Calculated properties

Formula, Symmetry, System, expt., Theory, Remark, Result
silver zinc indium selenide AgZnInSe3, No. 8, -, -, PBEsol, -, lowest Γ-point phonon frequency excluding acoustic modes (imaginary reported as negative) 32.37 cm⁻¹
RbLi2F3, I4/mmm, "neutral Li vacancy, 30-atom cell", -, BLYP, -, total spin magnetic moment of the cell 1 Bohr magnetons; max. atomic spin moment m_s 0.127 Bohr magnetons
titanium tin platinum selenide TiSn2Pt2Se10, -, "neutral missing Se atom (V_Se) (next to 1 Sn and 2 Ti) in a sheet, 30-atom supercell, referenced to the pure elements", -, PBEsol, -, formation energy E_f 1.43 eV
(11-20) CaAl2Si2-type BaMg2As2 surface, No. 164, 6.7 Å thin film, -, r²SCAN, -, EA 2.90 eV
Sr2IrCdIn intermetallic, No. 8, -, -, optB88-vdW, doubtful: it includes the strain energy of another functional's geometry, ΔH_f -0.34 eV/atom
rock-salt TiC, No. 225, -, -, PBEsol, -, density of states N(E) averaged over approximately E_F ± 0.4 eV 0.149 states/eV per atom
Ga8N3As4Sb, No. 156, "substitutional Si impurity at the As site (Si_As) (site 2 of 4), doped with 8.33% silicon", -, r²SCAN, -, density of states N(E) averaged over approximately E_F ± 0.4 eV 0.107 states/eV per atom
gadolinium cobalt boride GdCo2B2, -, "(101) film, thickness ~10 Å, Pt replacing the outermost Co atoms", -, r²SCAN, -, net magnetization 1.53 μB per atom
MnCuGa intermetallic, No. 189, "(10-10) face, 8.1 Å thin film", -, HSE06, doubtful: it includes the strain energy of another functional's geometry, surface energy γ 1.11 J m-2
titanium platinum phosphide TiPt5P, No. 123, -, -, HSE06, -, density of states N(E) averaged over approximately E_F ± 0.4 eV 0.389 states/eV per atom
YSc4Hf intermetallic, No. 38, "substitutional Ta impurity at the Y site (Ta_Y), 1 of 6 replaced", -, r²SCAN+SOC, -, density of states N(E) averaged over approximately E_F ± 0.4 eV 1.387 states/eV per atom
(010) Ga2SSe2 surface, No. 8, 9.4 Å thin film, -, PBEsol, -, EA 4.03 eV
ThNiPb intermetallic, No. 216, -, -, PBEsol, without LO-TO splitting, top zone-centre optical mode 146 cm⁻¹
calcium thallium oxide CaTl2O4, No. 63, "neutral missing Tl atom (V_Tl), 42-atom simulation cell", -, r²SCAN, doubtful, calculated largest gap near E_F 0.360 eV
WMn2Si, P4/mmm, "neutral W vacancy, 32-atom cell", -, r²SCAN, "doubtful: the moment doesn't fit the electron count, so bands are partly filled on this k-mesh", calculated occupied-unoccupied gap 0.000 eV
lanthanum scandium phosphide LaScP2, No. 166, "(10-10) face, 11.5 Å thin film", -, r²SCAN, -, work function φ 2.99 eV
RbSnCl3, Amm2, "(010) surface, 15.2 Å film", -, rev-vdW-DF2, doubtful: it includes the strain energy of another functional's geometry, surface energy γ 0.05 J m-2
SrBiO2Br, No. 11, "substitutional Sb impurity at the Bi site (Sb_Bi), 1 of 6 replaced", -, HSE06, -, cell length a 7.145 angstrom; lattice constant b 4.247 angstrom; unit cell dimension c 7.885 angstrom; average nearest-neighbor distance at the 4-coordinate dopant site 2.099 angstrom; ΔV/V (per-atom volumes) -0.511 %
barium strontium indium oxide Ba2SrInO, No. 123, "neutral missing In atom (V_In), 40-atom supercell, referenced to the pure elements", -, HSE06, doubtful: it includes the strain energy of another functional's geometry, formation energy E_f 1.59 eV
titanium zinc nitride Ti2ZnN, No. 194, "substitutional B impurity at the N site (B_N), 1 of 8 replaced", -, PBEsol, -, energy of substitution 3.39 eV
Heusler TiCo2Al, No. 225, -, ordered moment 0.35 μB (for Co), PBEsol, -, density of states N(E) averaged over approximately E_F ± 0.4 eV 0.580 states/eV per atom; spin polarization ratio near the Fermi energy 38.28 %; max. atomic spin moment m_s 0.567 Bohr magnetons
hafnium titanium niobium nitride HfTi5Nb2N8, No. 139, "substitutional Mo impurity at the Ti site (Mo_Ti) (site 1 of 2), 1 of 10 replaced", -, vdW-DF-cx, doubtful: it includes the strain energy of another functional's geometry, energy of substitution 2.99 eV
VTa2NbC4, R3m, "neutral V vacancy, 32-atom cell", -, HSE06, -, density of states N(E) averaged over approximately E_F ± 0.4 eV 0.274 states/eV per atom
Ge2AlTaO6, -, sheet, -, HSE12, -, EA 2.51 eV